DFT results

1. CaFe$_{2}$PAs(100) [#107], 5.7 Å thick: LDA (remark: doubtful) density of electronic states g(E) within roughly 0.2 eV on either side of the Fermi level 0.930 states/eV per atom
2. Fe$_{5}$Ni [#65]: EAM (force field) (remark: without LO-TO splitting) highest phonon wavenumber at q = 0 (without LO–TO splitting) 402 cm-1
3. Hf, (10-10) film, about 11 Å thick, with W for the outermost Hf: GGA-PBE density of electronic states g(E) within roughly 0.2 eV on either side of the Fermi level 1.389 states/eV per atom
4. cadmium pyrovanadate(110) [#12], 16.6 Å thick: TPSS electron affinity 4.53 eV
5. tetragonal silver thiogallate(110), 5.9 Å thick: LDA mean nearest-neighbour distance 2.279 Å, distance between the top and bottom atomic planes of the slab 4.724 Å, minimum distance between any two atoms 2.184 Å
6. strontium iodide(100) [#62], 12.6 Å thick: PBE+D3 electron affinity 2.43 eV
7. Ba2SnPbS4 [P21]: r²SCAN mean atomic volume 30.2 A^3/atom
8. Cs$_{4}$AgAu$_{3}$O$_{4}$ [#42]: GGA-PBEsol K$_{0}$ 26 GPa
9. Mo4SeS3Te4, sheet: PBE0@PBE (remark: doubtful) electron affinity 3.95 eV
10. InGaSb$_{2}$(11$\bar{2}$0) [#156], 9.1 Å thick: LAK (remark: doubtful: it includes the strain energy of another functional's geometry) specific surface energy 0.39 J m⁻²
11. HfSSe, neutral antisite Se on the S sublattice in a sheet, 36-atom cell, μ$_{i}$ = μ$_{i}$(pure element): SCAN (remark: doubtful: it includes the strain energy of another functional's geometry) defect formation energy 0.45 eV
12. WTiSiGe [#25], substitutional Ta on the W site, on 1 of 8 sublattice sites: rev-vdW-DF2 density of electronic states g(E) within roughly 0.4 eV on either side of the Fermi level 0.489 states/eV per atom
13. FeCo, thin (110)-oriented layer, thickness ≈ 10 Å, Ru substituted for the outermost Co: GGA-PBEsol mean nearest-neighbour distance 2.426 Å, thickness excluding van der Waals radii 8.252 Å, minimum distance d$_{min}$ from a substitution site to any atom in the rest of the slab 2.434 Å
14. Hf$_{2}$Ga(101) [#140], 4.2 Å thick: GGA-PBEsol WF 3.99 eV
15. Tl$_{2}$In$_{2}$IClBr$_{2}$ [#99]: LDA TlInClBr–TlInIBr mixing energy (P4mm endmembers as reference) 16.55 meV/atom
16. AuCuSb$_{2}$ [#164]: GGA-PBE Debye temperature from elastic wave velocities 174.7 K
17. NaLi3H8N4 [C2]: GGA-PBEsol (remark: doubtful: the cell and its end members may not have kept one structure) NaH$_{2}$N–LiH$_{2}$N mixing energy (Fddd endmembers as reference) 12.38 meV/atom
18. GeSb2Se2Te2 [R3m], sheet, 1 layer: AM05 (remark: doubtful) E$_{vac}$ − E$_{VBM}$ 5.64 eV
19. fcc titanium, substitutional In dopant, on 1 of 27 sublattice sites: GGA-PBE substitutional energy -0.76 eV
20. TaSiC$_{2}$ [#156], substitutional Sc on the Ta site (site 1 of 4), on 1 of 12 sublattice sites: GGA-PBEsol substitutional energy -0.68 eV
21. BaFe$_{2}$P$_{2}$O$_{8}$(100) [#2], 12.1 Å thick: r²SCAN maximum local spin moment 3.697 Bohr magnetons
22. TaMoN2 [P-3m1], (10-10) surface, 10.0 Å film: GGA-PBEsol density of electronic states g(E) within roughly 0.2 eV on either side of the Fermi level 0.422 states/eV per atom
23. SnSSe [#11], 2D sheet, 1 ML: r²SCAN calculated energy band gap 1.29 eV; vs observed: SnSSe (alloy, P-3m1): band gap 1.59 eV (nanostructure, diffuse reflectance)
24. PtNi$_{5}$(110) [#47], 4.2 Å thick: GGA-PBE specific surface energy 1.76 J m⁻²